Calculated properties

Compound  Space group  System  Functional  Result  expt.
intermetallic CuIn  P63/mmc  +3% [1-100] uniaxial strain  DFT (r2SCAN)  DOS near EF (about ±0.2 eV) 0.409 states/eV per atom; mean Fermi velocity ⟨vF⟩ 10.78 10⁵ m/s; E_strained − E_unstrained 1.372 meV per atom; tension-positive uniaxial stress 1.080 GPa  -
KScS2  P-3m1  -  DFT-LDA  Debye characteristic temperature from elastic data 415.2 K  -
rubidium copper gold carbide Rb2CuAuC4  Pmmm  -  DFT (PBEsol)  electron band mass 0.35 m_0  -
CrB-type YSi  Cmcm  -4.5% [010] uniaxial strain  DFT (r2SCAN)  DOS near EF (about ±0.2 eV) 0.477 states/eV per atom; mean Fermi velocity ⟨vF⟩ 4.739 10⁵ m/s; E_strained − E_unstrained 30.31 meV per atom; tension-positive uniaxial stress -10.21 GPa  -
CaFeOS  Cmc21  -  hybrid DFT (HSE06)  V/N 17.5 Å³/atom  CaFeOS (P63mc): volume = 17.29 Å³/atom (293 K, diffraction)
indium aluminum arsenide InAl3As4  Pmm2  -  AFQMC  E_coh per atom 3.701 eV/atom  -
NbCr2C2N  Amm2  -  optPBE-vdW  E_f -0.35 eV/atom  -
InGa2N2As  P3m1  at 5 GPa  hybrid DFT (HSE06)  calculated bandgap energy 0.00 eV  -